Computed values

PBE+D3(BJ) gives VPtS₂Se₂ (Pm) (remark: doubtful) a density of states within about 0.2 eV of the Fermi energy of 0.285 states/eV per atom and a spin polarization around the Fermi energy of 57.04 %.
HSE03 gives Y2Sc2InN5 (Cm) (remark: doubtful: it includes the strain energy of another functional's geometry) an energy relative to the C2/m ordering of -1.758 meV per atom.
PBEsol+D3(BJ) predicts that zinc-blende copper(I) chloride (R3m before relaxation) has a volume of 18.3 A^3/atom. Experimentally, it has a volume of 19.90 Å³/atom (diffraction).
LDA predicts that zirconium tetraiodide (P2/c) (remark: doubtful: it includes the strain energy of another functional's geometry) has an E_form of -1.30 eV/atom. In the lab, ZrI4 (cubic, Pa-3) shows a formation enthalpy of -488.7 kJ/mol (298 K).
r2SCAN gives TiTaC₂ (P4/mmm) (under uniaxial strain of +1% in the [100] direction) (remark: without LO-TO splitting) an ω_max(Γ) of 626 1/cm.
SevenNet-0 (machine-learned potential) gives SrCeO3 (P3m1) (-4.5% biaxial strain in the (0001) plane, other dimensions held) an E(ε) − E(0) of 61.85 meV per atom and an avg. in-plane stress (+ = tension) of -15.56 GPa.
LDA predicts that Ga3Al2Sb2As3 (R3m) has an E_form of -0.24 eV/atom.
r2SCAN predicts that In₂GaPAs₂ (P3m1) (under uniaxial strain of +2% in the [0001] direction) has an E(ε) − E(0) of 3.628 meV per atom and a uniaxial tensile stress (negative in compression) of 2.280 GPa.
PBE gives Pb4Nb2O9 (P-3m1) (at 4 GPa) an average electron effective mass of 0.51 mₑ.
LAK predicts that PdNi (R-3m) (-1.5% uniaxial strain along [11-20]) has a net magnetization of 0.58 Bohr magnetons per atom.
PET-MAD-S 1.6 (machine-learned potential) predicts that ordered Sc₀.₅Ga₀.₅N (P-4m2) has a volume of 12.9 A^3/atom.
PET-OMat-S (machine-learned potential) gives RuCoNi₂Al₄ (Pmmm) a lowest zone-center optical phonon frequency (negative if imaginary) of 153.9 1/cm.
PET-OMAD-S (machine-learned potential) gives germanium selenide (P6₃/mmc) (remark: doubtful: it includes the strain energy of another functional's geometry) an E − E_rocksalt of 64.66 meV per atom.
LDA gives a 2D form of PdTa₂S₅ (lattice parameters set to PdTa₂Se₅ values) an ionization energy of 5.85 eV.
PET-OMat-S (machine-learned potential) predicts that cadmium sulphide (R3m) (R3m starting geometry (form 2)) has an energy relative to the R3m (form 1) phase of 0.22 meV per atom.
rSCAN gives vanadium monoxide (I4/mmm) (remark: doubtful: the cell isn't fully relaxed) a net magnetization of 0.00 Bohr magnetons per atom.
PBEsol predicts that hexagonal Gd2O3 (P-3m1) (+2% biaxial strain in the (0001) plane, other dimensions held) has a mh* (harmonic average over directions) of 0.991 mₑ, a largest single-site spin moment (m_max) of 6.781 μB, an E(ε) − E(0) of 12.08 meV per atom and an avg. in-plane stress (+ = tension) of 7.060 GPa.
vdW-DF-cx predicts that ordered Mg₀.₅Hg₀.₅Se (R-3m) has an elastic constant C11 of 92.24 GPa, an elastic constant C12 of 61.85 GPa, an elastic constant C13 of 51.82 GPa, an elastic constant C33 of 106.3 GPa and an elastic constant C44 of -543.8 GPa.
PBEsol gives hexagonal Mg₂Ni (-0.75% (10-10) biaxial strain) a volume of 16.5 A^3/atom. Experiment gives unstrained Mg2Ni (P6222) a volume of 17.25 Å³/atom (diffraction).
SevenNet-l3i5 (machine-learned potential) gives KLiNbCl₆ (F-43m) (remark: without LO-TO splitting) an ω_max(Γ) of 331 1/cm.
r2SCAN predicts that Co₂Ti₂NiCuAl₆ (Pmm2) (remark: doubtful: it includes the strain energy of another functional's geometry) has an E_form of -0.35 eV/atom.
PBE+D3(BJ) gives ordered W₀.₅Mo₀.₅Se₂ (P-6m2) (ε_biax = +1.5% in the (0001) plane, all other strains zero) an average nearest-neighbour interatomic distance of 2.542 Å, a shortest Mo–neighbor distance in the first coordination shell of 2.539 Å and a distance from Mo to its farthest first-shell neighbor of 2.539 Å.
PBE gives Ba₂TiMoO₆ (Fm-3m) a lattice constant a of 8.097 Å, a density ρ of 6.437 g/cm3 and an average nearest-neighbour interatomic distance of 2.187 Å.
LDA predicts that Pb2OS (P-4m2) has a volume of 21.5 A^3/atom.